First-principles data

crystal  space group  system  functional  result  measured
Ni7GaAs2  I4/mmm, #139  -  PBEsol  formation energy -0.3 eV per atom  -
Na4MgSi2Se6  C2, #5  -2% uniaxial strain along [100]  B1WC  calculated smallest direct gap 3.790 eV  unstrained Na4MgSi2Se6 (C2): band gap 2.85 eV (UV-vis-NIR diffuse reflectance)
Lu6MnAs2  P-62m, #189  -  PBEsol  magnetic moment 0.0 μB per atom  -
Cs2MnF2Br4  I4/mmm, #139  -  PBEsol  formation energy -1.8 eV per atom  -